Calculated properties

r2SCAN+rVV10, against HSE06's band edges predicts that S on Cl's site in K2PbSnCl6 in P21/c has a depth of the impurity acceptor level above the top of the valence band of 0.67 eV and a depth ΔE of the deepest defect level from the closer of Ec and Ev of 0.67 eV. DFT-r2SCAN gives a neutral vacancy on the oxygen sublattice (v_{O}) in orthorhombic perovskite LaVO₃ (O-rich) an E_form of 6.0 eV. DFT-r2SCAN predicts that Ta₄Si₂C₃ in P3̄m1 has a shear modulus of elasticity of 133 GPa and a Young's modulus E of 339 GPa. r2SCAN+rVV10 gives HgZn₁₅Ga₂Al₂S₁₆Cl₁₂ in P4̄ a V/N of 22 Å^3/atom. HSEsol predicts that LiCu₁₅Zn₈Sn₈OTe₇Se₂₄ in P1 has a density of 5.73 g cm⁻³ and a ΔE vs. competing phases of 36 meV atom⁻¹. r2SCAN+rVV10 gives CsBi2CuSe4 in Cmc21 a total magnetic moment per atom of 0.0 Bohr magnetons per atom. DFT-r2SCAN predicts that Li₂Pd₂Cu in I4/mmm has a V/N of 13 Å^3/atom. the study of doping limits (r2SCAN+rVV10, against HSE06's band edges) predicts that Ga4SbAs3 in P-43m has an n-type Fermi-level pinning position below the conduction band edge of -0.53 eV and an E_pin(p-type) − E_VBM of -0.85 eV. DFT-r2SCAN gives a neutral vacancy on the nickel sublattice (VNi) in half-Heusler ThNiSn a vacancy-induced Δμ_tot of 0.00 μ_B. DFT-r2SCAN predicts that Co₃Al₄ in Ia3̄d has a density of 5.33 g cm⁻³, a ΔE vs. competing phases of 73 meV atom⁻¹, a cohesive energy of 4.50 eV atom⁻¹ and a total density of states (TDOS) at EF of 0.57 per eV per atom. DFT-r2SCAN gives Na₂Si₂O₃Se₂ in C2 a formation energy from the elements of -2.1 eV atom⁻¹. r2SCAN+rVV10 predicts that BaThO3 in R3c has a density of 7.62 g cm⁻³ and a cohesive energy of 7.09 eV atom⁻¹. Experimentally, BaThO3 (phase not stated) has a density of 7.66 g/cm³ (given as specific gravity). DFT-r2SCAN gives Hf₆Rh₇As₃Te₄ in R3 a V/N of 20 Å^3/atom. r2SCAN+rVV10 gives SnO₂ in Pbca a total magnetic moment per atom of 0.0 Bohr magnetons per atom. DFT-r2SCAN predicts that the (001) surface of AlTiSbO6 in Pnc2 (remark: may be polar) has a specific surface energy of 1.6 J/m². DFT-r2SCAN gives Sr4Zn3Si3O13 in P-43n a calculated band gap Eg of 3.7 eV. DFT-r2SCAN predicts that a (210)-oriented surface of Y₂CdS₄ thiospinel has a specific surface energy of 0.8 J/m². DFT-r2SCAN predicts that Hf₃In₂N₂ in P3̄m1 has a V/N of 17 Å^3/atom. DFT-r2SCAN predicts that V₂TeO₇ in Pca2₁ has a total magnetic moment per atom of 0.0 Bohr magnetons per atom. DFT-r2SCAN gives a (21̄1̄3)-oriented surface of Ba₃Ti₁₄N₂₁ in R3 a specific surface energy of 1.2 J/m². DFT-r2SCAN predicts that PtCd₄ in Im3̄m has a formation energy from the elements of -0.3 eV atom⁻¹. DFT-PBEsol predicts that Cs₄PtSn₉ in I4mm has a density of 4.96 g cm⁻³ and a ΔE vs. competing phases of 22 meV atom⁻¹. DFT-PBEsol gives B2 TiTc a V/N of 14 Å^3/atom. As measured, it has a volume of 15.04 Å³/atom (diffraction). DFT-r2SCAN predicts that PrAl₃C₃ in P6̄m2 has a formation energy from the elements of -0.3 eV atom⁻¹.